{"compound": "A15 V₃Al", "system": "Ir incorporated on the Al sublattice (Ir_Al), 1 in 8", "method": "HSE", "density of states within about 0.4 eV of the Fermi energy [states/eV per atom]": 0.692, "electron spin polarization in an energy window around EF [%]": -33.20, "largest local spin magnetic moment μ_spin [μ_B]": 0.559}
{"compound": "PdZn₅(101̄0)", "space_group": "P6̄2m, hexagonal", "system": "8.2 Å film", "method": "HSE", "vacuum work function [eV]": 3.81}
{"compound": "In₄P₃Sb", "space_group": "Pmm2, orthorhombic", "system": "As incorporated on the P sublattice (AsP) (site 1 of 2), 1 in 12", "method": "GGA-PBEsol", "calculated gap between the highest occupied and lowest unoccupied levels [eV]": 0.000}
{"compound": "Ru(0001)", "space_group": "R3̄m, rhombohedral", "system": "4.3 Å film", "measured": "Ru (hcp, P63/mmc): work function = 5.4 eV (single crystal, (0001) face)", "method": "HISS", "vacuum work function [eV]": 5.26}
{"compound": "MgCu₈In₃", "space_group": "P3m1, trigonal", "system": "neutral Cu vacancy (VCu) (site 1 of 4), 36-atom cell, from the pure elements", "method": "r2SCAN+SOC", "remark": "doubtful: it includes the strain energy of another functional's geometry", "formation enthalpy [eV]": 0.93}
{"compound": "Mo₂VS₃Se₃", "space_group": "Cm, monoclinic", "method": "rev-vdW-DF2", "density of states within about 0.2 eV of the Fermi energy [states/eV per atom]": 0.435}
{"compound": "Cu₂ZnAl₂", "space_group": "Pmmn, orthorhombic", "method": "r2SCAN+rVV10", "volume per atom [Å3/atom]": 14.3}
{"compound": "SrCaAg", "space_group": "I4mm, tetragonal", "system": "neutral Sr vacancy (VSr), 27-atom cell", "method": "HSE", "density of states within about 0.4 eV of the Fermi energy [states/eV per atom]": 0.714}
{"compound": "Co₃NiMn₄", "space_group": "Im3̄m, cubic", "method": "revTPSS", "magnetic moment per atom [μ_B/atom]": 2.15}
{"compound": "Cs₂UBr₆(111)", "space_group": "Fm3̄m, cubic", "system": "12.7 Å film", "method": "GGA-PBEsol", "magnetic moment per atom [μ_B/atom]": 0.22}
{"compound": "tetragonal scheelite BiVO₄", "measured": "BiVO4 (Pbcn): volume = 13.46 Å³/atom (diffraction)", "method": "PET-MAD-S 1.6 (machine-learned potential)", "volume per atom [Å3/atom]": 12.7}
{"compound": "In₃S₄", "space_group": "I4₁/amd, tetragonal", "system": "Mg incorporated on the In sublattice (MgIn) (6-fold site), 1 in 12", "method": "N12", "density of states within about 0.4 eV of the Fermi energy [states/eV per atom]": 0.294}